HSE06 hybrid DFT predicts that Na2InGaTe4 (space group Fmm2) has a cell length a of 8.814 Å, a unit-cell parameter b of 8.811 Å, a c of 14.94 Å, a D_calc of 4.242 g/cm3 and an average distance from each atom to its closest neighbor of 2.768 Å.
r2SCAN meta-GGA predicts that Sb2GeTe4 (space group I-4m2) has a volume of 31.8 Å3/atom.
SevenNet-l3i5 (machine-learned potential) predicts that CrRhPd6 (space group P4/mmm) has a volume of 15.0 Å3/atom.
MACE-MPA-0 (machine-learned potential) gives PbHg5Se6 (space group C2/m) (remark: without LO-TO splitting) a maximum zone-center phonon frequency (no LO-TO splitting) of 182 cm⁻¹.
When CH7N7O4 (Pc) is measured, a = 3.599 Å (single crystal, 293 K, single-crystal X-ray diffraction, on the paper's own axes). HSE06+D3 predicts that CH7N7O4 (space group Pc) has a cell length a of 3.481 Å, a unit-cell parameter b of 7.278 Å, a c of 13.75 Å, a D_calc of 1.731 g/cm3, an average distance from each atom to its closest neighbor of 1.114 Å and a ∠(a, c) of the conventional cell of 94.19 degrees.
r2SCAN meta-GGA predicts that W2Mo2NbCrC6 (space group Cm) (-3.6% biaxial strain in the (001) plane) has a largest W–ligand distance in the first coordination shell of 2.151 Å and an out-of-plane strain normal to (001) of 2.564 %.
HSE06 hybrid DFT gives Sc4RhCo2Hg (space group R-3m) (+2.4% biaxial strain in the (0001) plane, other dimensions held) a N(E) within ~0.2 eV of EF of 0.365 states/eV per atom, a spin polarisation in the vicinity of the Fermi level of 11.08 % and a largest single-site spin moment (m_max) of 1.857 Bohr magnetons.
SevenNet-l3i5 (machine-learned potential) predicts that CrPt12 (space group Im-3) (remark: not the ground state) has a polycrystalline P-wave velocity of 3.840 km s⁻¹, an isotropic aggregate VS of 1.913 km s⁻¹ and a ΘD (elastic) of 254.2 K.
DFT (PBEsol) gives RaPtCl6 (space group R-3m) a heat of formation of -1.29 eV atom⁻¹.
DFT-LDA gives Ni5Cu (space group P-6m2) (-0.75% biaxial strain in the (0001) plane) a N(E) within ~0.2 eV of EF of 1.607 states/eV per atom, a spin polarisation in the vicinity of the Fermi level of -74.71 %, a largest single-site spin moment (m_max) of 0.611 Bohr magnetons, an E_MCA (positive: easy axis, negative: easy plane) of -0.032 meV atom⁻¹, a volumetric magnetocrystalline anisotropy Kmc (positive for easy axis, negative for easy plane) of -0.506 MJ/m³ and an orbital magnetic moment of the most magnetic element of 0.040 Bohr magnetons.
PET-OMat-S (machine-learned potential) predicts that Cr3Mg4Al4 (space group Cm) (remark: without LO-TO splitting) has a maximum zone-center phonon frequency (no LO-TO splitting) of 322 cm⁻¹.
RPA@r2SCAN gives SnHfS3Te (space group P3m1) a heat of formation of -1.02 eV atom⁻¹.